Crystal; Symmetry; Case; experiment; Method; Remark; Result
GeTiO3; Amm2; -; -; PBEsol+U; doubtful; electron effective mass m* 1.74 mₑ
anti-NiAs-type NbN; -; P = 20 GPa; NbN (Fm-3m): plasma energy 10.6 eV (film, ellipsometry), plasma energy 7.17 eV (film, 295 K, Drude-Lorentz fit to published optical spectra); DFT (PBE); -; "electronic density of states near the Fermi level (within about 0.2 eV) 0.190 states/eV per atom; average electron speed at the Fermi level 4.902 10⁵ m/s; direction-averaged ω_p 3.542 eV; in-plane Drude plasma frequency 3.314 eV; ω_p ∥ c 3.958 eV; ⟨ρλ⟩ (orientational average) 20.55 10⁻¹⁶ Ω m²"
Ag3Cu3Sn2; Pm; +1% [100] uniaxial strain; -; DFT (PBE); -; "strain energy 0.216 meV atom⁻¹; applied uniaxial stress (σ > 0 for tension) 0.441 GPa"
PtCo3Si4; R3; -; -; MACE-MPA-0 (machine-learned potential); -; bulk modulus K 229 GPa
ordered MoSe1.5Te0.5; Imm2; +1.5% equibiaxial strain in (010), other strain components zero; MoSe1.5Te0.5 (alloy, P63/mmc): optical gap 1.42 eV (1 layer, photoluminescence peak); PBE+D3(BJ); -; computed minimum direct band gap 0.879 eV
Al2InGaO6; R3; -; -; HSEsol; -; computed minimum direct band gap 5.072 eV
CoCuBC; Amm2; -; -; PET-OMat-S (machine-learned potential); -; mean atomic volume 8 Å³/atom
FePt2Ni4; R-3m; (0001) plane strained biaxially by -1.6%; -; EAM (force field); -; "strain energy 6.921 meV atom⁻¹; direction-averaged in-plane stress σ_ip (positive for tension) -5.958 GPa"
cubic SrTiO3; Pm-3m; -; -; DFT (PBE); doubtful; m_h* (harmonic average over directions) 1.153 mₑ
Ru2ZrTiN4; Cmmm; at 2 GPa; -; DFT-LDA; -; net magnetic moment μ 0.0 μB per atom
rhombohedral BaTiO3; R3m; +4.5% equibiaxial strain in (0001), other strain components zero; -; DFT (PBEsol); -; "nearest-neighbor distance averaged over all atoms 2.047 Å; min. O–1NN distance 1.860 Å; maximum first-shell O–neighbour separation r_max 1.860 Å"
cubic perovskite KNiF3; Pm-3m; (001) plane strained biaxially by +0.75%; -; MACE-MPA-0 (machine-learned potential); not the ground state; "strain energy 0.607 meV atom⁻¹; direction-averaged in-plane stress σ_ip (positive for tension) 0.945 GPa"
rock-salt GaAs; -; -; -; r2SCAN meta-GGA; -; "electronic density of states near the Fermi level (within about 0.2 eV) 0.529 states/eV per atom; average electron speed at the Fermi level 9.401 10⁵ m/s"
In3As2Sb; I-4m2; -; -; DFT-LDA; -; ΔE_f -0.2 eV per atom
Sr3SiS; P3m1; P = 4 GPa; -; DFT (PBEsol); -; computed E_gap 0.4 eV
Ru4Mo3; R-3m; constrained to the Ru4Co3 lattice; -; DFT-LDA; -; electronic density of states near the Fermi level (within about 0.2 eV) 1.005 states/eV per atom